Calculated properties

Q: What does vdW-DF3-opt2 give for ErCl3 (erbium trichloride) in R32, rhombohedral?
A: The mass density is 4.04 g cm⁻³ and the energy relative to competing phases is 34 meV/atom.
Experimentally, ErCl3 (monoclinic, C2/m) has a density of 3.77 g/cm³ (298 K, X-ray density).

Q: What does r²SCAN+rVV10 give for Cs2CoFeSe4 in C2, monoclinic?
A: The highest magnetic moment on any atom is 3.32 Bohr magnetons, the saturation magnetic polarisation Js is 0.00 T and the energetic preference for ferromagnetism over the lowest-lying alternative ordering is -211.9 meV per magnetic atom.

Q: What does r²SCAN+rVV10 give for LiBiO2 in Cc, monoclinic?
A: The ΔEf is -1.60 eV/atom.

Task: estimate the r²SCAN+rVV10 result for Mn2O3 (manganic oxide) in C2/c, monoclinic.
Answer: highest magnetic moment on any atom 3.21 Bohr magnetons and energetic preference for ferromagnetism over the lowest-lying alternative ordering -66.6 meV per magnetic atom
Experiment gives Mn2O3 (Pbca) an ordered moment of 3.3 μB (for Mn, 2 K, neutron powder diffraction).

Task: estimate the DFT (r2SCAN) result for chalcopyrite CuGaS2 in I-42d.
Answer: negative of the reaction energy for O2 uptake 3.98 eV per molecule and first-step O2 uptake by mass 6.1 %

Task: estimate the r²SCAN+U result for Sr4MnO5 in R3m.
Answer: mass density 4.97 g cm⁻³ and energy relative to competing phases 73 meV/atom

Q: What does DD-r²SCANH with spin-orbit coupling give for Ba3HfSn2O9 in P-3m1?
A: The theoretical bandgap energy is 5.45 eV.

Q: What does a study of an altermagnet's splitting in HSE06 (with r²SCAN+U+rVV10's k-mesh correction) give for Ni2MnCl6 in Pnnm, orthorhombic?
A: The HSE06 mean altermagnetic band splitting is 0.063 eV.